When LaSi (Cmcm) is calculated with r²SCAN (remark: the magnetic order is undecided), the largest atomic magnetic moment is 0.07 μ_B, the saturation magnetic polarisation Js is 0.03 T, the magnitude of the spin polarisation P at the Fermi energy is 0.0 % and the energy change from FM to the most stable non-FM ordering is 1 meV per magnetic atom.
When La2CoCuI (Amm2) is calculated with r²SCAN, the largest atomic magnetic moment is 1.37 μ_B, the saturation magnetic polarisation Js is 0.00 T, the magnitude of the spin polarisation P at the Fermi energy is 0.0 % and the energy change from FM to the most stable non-FM ordering is -4.6 meV per magnetic atom.
When wolframite-type FeVO4 (P2/c) is calculated with r2SCAN+U, the largest atomic magnetic moment is 3.91 μ_B, the saturation magnetic polarisation Js is 0.00 T and the energy change from FM to the most stable non-FM ordering is -28 meV per magnetic atom. Experimentally, FeVO4 (P-1) has an ordered moment of 4.51 μB (for Fe, the largest of three sites, along the ellipse's major axis, at 2 K, by neutron diffraction).
When Th2IrReI2 (R3m) is calculated with r²SCAN (remark: the magnetic order is undecided), the largest atomic magnetic moment is 0.22 μ_B, the saturation magnetic polarisation Js is 0.02 T, the magnitude of the spin polarisation P at the Fermi energy is 50 % and the energy change from FM to the most stable non-FM ordering is 0.0 meV per magnetic atom.
When Li2ReO3 (R-3c) is calculated with r²SCAN, the largest atomic magnetic moment is 1.27 μ_B, the saturation magnetic polarisation Js is 0.00 T and the energy change from FM to the most stable non-FM ordering is -302 meV per magnetic atom.
We ran r²SCAN on Mn2Co3Ge (R-3m) and found that its largest atomic magnetic moment is 3.85 μ_B, its magnitude of the spin polarisation P at the Fermi energy is 52 % and its energy change from FM to the most stable non-FM ordering is 5 meV per magnetic atom.
We ran r²SCAN on Ac5Ge3 (P6_3/mcm) (remark: the magnetic order is undecided) and found that its largest atomic magnetic moment is 0.07 μ_B, its saturation magnetic polarisation Js is 0.03 T, its magnitude of the spin polarisation P at the Fermi energy is 38 % and its energy change from FM to the most stable non-FM ordering is 2 meV per magnetic atom.
When Li2FeVO4 (P1) is calculated with r2SCAN+U, the largest atomic magnetic moment is 3.92 μ_B, the saturation magnetic polarisation Js is 0.00 T and the energy change from FM to the most stable non-FM ordering is -120 meV per magnetic atom.
We ran r²SCAN on CrBe4C3 (R-3m) and found that its largest atomic magnetic moment is 1.96 μ_B, its saturation magnetic polarisation Js is 0.00 T, its magnitude of the spin polarisation P at the Fermi energy is 0.0 % and its energy change from FM to the most stable non-FM ordering is -37 meV per magnetic atom.
We ran r²SCAN on Sr3SnN (Pm-3m) and found that its largest atomic magnetic moment is 0.20 μ_B, its saturation magnetic polarisation Js is 0.03 T, its magnitude of the spin polarisation P at the Fermi energy is 34 % and its energy change from FM to the most stable non-FM ordering is 5 meV per magnetic atom.
When PtIrO4 (Cmmm) is calculated with r²SCAN (remark: the magnetic order is undecided), the largest atomic magnetic moment is 0.38 μ_B, the saturation magnetic polarisation Js is 0.00 T, the magnitude of the spin polarisation P at the Fermi energy is 0.0 % and the energy change from FM to the most stable non-FM ordering is -3 meV per magnetic atom.
When Zr3Fe8Si (R-3m) is calculated with r²SCAN, the largest atomic magnetic moment is 2.67 μ_B, the saturation magnetic polarisation Js is 0.00 T, the magnitude of the spin polarisation P at the Fermi energy is 0.0 % and the energy change from FM to the most stable non-FM ordering is -7 meV per magnetic atom.
We ran r2SCAN+U on normal spinel ZFO and found that its largest atomic magnetic moment is 4.01 μ_B, its saturation magnetic polarisation Js is 0.00 T and its energy change from FM to the most stable non-FM ordering is -6 meV per magnetic atom. Measurements on ZnFe2O4 (Fd-3m) find an ordered moment of 3 μB (single crystal, for Fe, 6 K, single-crystal neutron diffraction). Measurements on ZnFe2O4 (cubic spinel, Fd-3m) find a saturation magnetisation of 0.289 T (film, nanostructure, 298 K, as-sputtered in 27 mTorr O2, nanocrystalline, cation-disordered).
When SrCe2N3 (P-3m1) is calculated with r²SCAN (remark: the magnetic order is undecided), the largest atomic magnetic moment is 0.43 μ_B, the saturation magnetic polarisation Js is 0.11 T, the magnitude of the spin polarisation P at the Fermi energy is 91 % and the energy change from FM to the most stable non-FM ordering is -0.1 meV per magnetic atom.
We ran r²SCAN on LiMnSb (P4/nmm) and found that its largest atomic magnetic moment is 4.03 μ_B, its saturation magnetic polarisation Js is 0.00 T and its energy change from FM to the most stable non-FM ordering is -321 meV per magnetic atom.
We ran r2SCAN+rVV10 on ScI2 (scandium diiodide) (P-3m1) (remark: the magnetic order is undecided) and found that its largest atomic magnetic moment is 0.27 μ_B, its saturation magnetic polarisation Js is 0.00 T, its magnitude of the spin polarisation P at the Fermi energy is 0.0 % and its energy change from FM to the most stable non-FM ordering is -4 meV per magnetic atom.
We ran r2SCAN+rVV10 on Mg3MnSe4 (P-43m) and found that its largest atomic magnetic moment is 4.32 μ_B, its saturation magnetic polarisation Js is 0.00 T and its energy change from FM to the most stable non-FM ordering is -4 meV per magnetic atom.
We ran r²SCAN on UWB2 (Pnma) and found that its largest atomic magnetic moment is 1.50 μ_B, its saturation magnetic polarisation Js is 0.00 T, its magnitude of the spin polarisation P at the Fermi energy is 0.0 % and its energy change from FM to the most stable non-FM ordering is -14 meV per magnetic atom.
When InCrS3 (R3c) is calculated with r²SCAN (remark: the magnetic order is undecided), the largest atomic magnetic moment is 2.78 μ_B, the saturation magnetic polarisation Js is 0.36 T and the energy change from FM to the most stable non-FM ordering is 1 meV per magnetic atom.
When KFeSeS (C2/m) is calculated with r²SCAN, the largest atomic magnetic moment is 3.25 μ_B, the saturation magnetic polarisation Js is 0.00 T and the energy change from FM to the most stable non-FM ordering is -517 meV per magnetic atom.
When Sr2NbO4 (Cmce) is calculated with r2SCAN+rVV10, the largest atomic magnetic moment is 0.30 μ_B, the saturation magnetic polarisation Js is 0.00 T, the magnitude of the spin polarisation P at the Fermi energy is 0.0 % and the energy change from FM to the most stable non-FM ordering is -8 meV per magnetic atom.
When HfTiV2Ga2 (Amm2) is calculated with r²SCAN, the largest atomic magnetic moment is 0.28 μ_B, the saturation magnetic polarisation Js is 0.02 T, the magnitude of the spin polarisation P at the Fermi energy is 5 % and the energy change from FM to the most stable non-FM ordering is 1 meV per magnetic atom.
When V3S4 (trivanadium tetrasulfide) (C2/m) is calculated with r²SCAN, the largest atomic magnetic moment is 1.84 μ_B, the saturation magnetic polarisation Js is 0.00 T, the magnitude of the spin polarisation P at the Fermi energy is 0.0 % and the energy change from FM to the most stable non-FM ordering is -107 meV per magnetic atom.
We ran r²SCAN on NaMo6Se6S2 (R-3) (remark: the magnetic order is undecided) and found that its largest atomic magnetic moment is 0.08 μ_B, its saturation magnetic polarisation Js is 0.03 T, its magnitude of the spin polarisation P at the Fermi energy is 39 % and its energy change from FM to the most stable non-FM ordering is 2 meV per magnetic atom.